Computed values

TiHfCN in P4/mmm, -0.8% uniaxial strain along [001] by PET-OMAD-S (machine-learned potential) (remark: without LO-TO splitting) -> highest-frequency Γ mode without LO–TO splitting 627 cm^-1
CaF2-type cobalt disilicide, ε_biax = -1.5% in the (111) plane, all other strains zero by GFN1-xTB (tight binding) (remark: without LO-TO splitting) -> highest-frequency Γ mode without LO–TO splitting 366 cm^-1
boron nitride (BN) in Fmm2, ε_biax = -3.6% in the (010) plane, all other strains zero by optB88-vdW (remark: without LO-TO splitting) -> highest-frequency Γ mode without LO–TO splitting 1569 cm^-1; vs observed: unstrained BN (hexagonal, AA' stacking, P63/mmc): highest zone-centre phonon = 1366 cm⁻¹ (Raman spectroscopy)
CSi3 in P-4m2 by PET-OMAD-S (machine-learned potential) (remark: without LO-TO splitting) -> highest-frequency Γ mode without LO–TO splitting 650 cm^-1
wurtzite aluminium antimonide, (0001) in-plane biaxial strain of -1.2% by DFT (PBE) (remark: without LO-TO splitting) -> highest-frequency Γ mode without LO–TO splitting 315 cm^-1; vs observed: unstrained AlSb (F-43m): highest zone-centre phonon = 319 cm⁻¹ (infrared reststrahlen reflectivity)
theta-CuGa2, (001) in-plane biaxial strain of +3% by DFT (PBEsol) (remark: without LO-TO splitting) -> highest-frequency Γ mode without LO–TO splitting 249 cm^-1
Ga4Al4N7P in Cm by MACE-MPA-0+D3(BJ) (machine-learned potential) (remark: without LO-TO splitting) -> highest-frequency Γ mode without LO–TO splitting 742 cm^-1
3R-silver aluminium oxide, -1.2% uniaxial deformation along [0001] by PET-OMat-S (machine-learned potential) (remark: without LO-TO splitting) -> highest-frequency Γ mode without LO–TO splitting 684 cm^-1; vs observed: unstrained AgAlO2 (3-layer polytype, R-3m): highest zone-centre phonon = 711 cm⁻¹ (powder, Raman)